Calculated properties

Compound & Space group & Functional & Remark & Result & measured \\
\hline
CsNiCrBr₆ & #216 & r2SCAN+U & - & largest atomic moment 3.11 μB; magnetisation 0.21 T; lead of parallel spins over the best other order 34 meV per magnetic atom & - \\
MnVO3 & R-3 & r²SCAN & - & largest atomic moment 3.90 μB; magnetisation 0.00 T & - \\
Cu2B2O5 & P-1 & r²SCAN & - & largest atomic moment 0.70 μB; magnetisation 0.00 T; lead of parallel spins over the best other order -20 meV per magnetic atom & - \\
Tl3Mo2Cl9 & R3m & r2SCAN+U & - & largest atomic moment 2.09 μB; magnetisation 0.18 T & - \\
RbSc₂Cl₆ & #227 & r²SCAN & - & largest atomic moment 0.35 μB; magnetisation 0.04 T; size of the spin polarisation at Fermi level 100 %; lead of parallel spins over the best other order 6 meV per magnetic atom & - \\
RbCoF₄ & #127 & r²SCAN & - & largest atomic moment 3.02 μB; magnetisation 0.00 T; lead of parallel spins over the best other order -100 meV per magnetic atom & - \\
Rb2NaYbF6 & Fm-3m & PBEsol & the magnetic order is undecided & largest atomic moment 0.91 μB; magnetisation 0.07 T; size of the spin polarisation at Fermi level 100 %; lead of parallel spins over the best other order 2 meV per magnetic atom & - \\
bismuth manganite & #15 & r²SCAN & - & largest atomic moment 3.80 μB; magnetisation 0.76 T; size of the spin polarisation at Fermi level 100 %; lead of parallel spins over the best other order 53 meV per magnetic atom & saturation moment per atom 0.72 μB (monoclinic distorted perovskite, ceramic, 5 K, magnetometry); BiMnO3 (monoclinic perovskite, C2): ordered moment 3.2 μB (for Mn, 20 K, neutron powder diffraction) \\
Mn₂Co₄GaSi & #123 & r²SCAN & - & largest atomic moment 3.15 μB; magnetisation 1.19 T; size of the spin polarisation at Fermi level 74 %; lead of parallel spins over the best other order 71 meV per magnetic atom & - \\
cesium chromium trichloride & #221 & PBE & - & largest atomic moment 3.53 μB; magnetisation 0.36 T; size of the spin polarisation at Fermi level 100 %; lead of parallel spins over the best other order 82 meV per magnetic atom & CsCrCl3 (phase not stated): ordered moment 3.2 μB (for Cr, neutron diffraction) \\
UFeNiRh4 & P4/mmm & PBE & - & largest atomic moment 3.03 μB; magnetisation 0.43 T; size of the spin polarisation at Fermi level 42 %; lead of parallel spins over the best other order 28 meV per magnetic atom & - \\
K₂NiRuH₆ & #225 & r2SCAN+rVV10 & - & largest atomic moment 1.29 μB; magnetisation 0.00 T; lead of parallel spins over the best other order -119.2 meV per magnetic atom & - \\
Ni₄FeO₅ & #87 & r2SCAN+U & - & largest atomic moment 3.41 μB; magnetisation 0.00 T; lead of parallel spins over the best other order -103 meV per magnetic atom & - \\
Mn₂CrSbO₆ & #146 & PBE & - & largest atomic moment 3.98 μB; magnetisation 0.00 T; lead of parallel spins over the best other order -79 meV per magnetic atom & Mn2CrSbO6 (P21/c): ordered moment 4.8 μB (for Mn, 2 K, neutron powder diffraction) \\
Ag2FeI4 & I-42m & r2SCAN+rVV10 & - & largest atomic moment 3.44 μB; magnetisation 0.00 T; lead of parallel spins over the best other order -3 meV per magnetic atom & - \\
YNi₃Fe₄O₁₂ & #204 & r²SCAN & the magnetic order is undecided & largest atomic moment 3.43 μB; magnetisation 0.78 T; size of the spin polarisation at Fermi level 69 % & - \\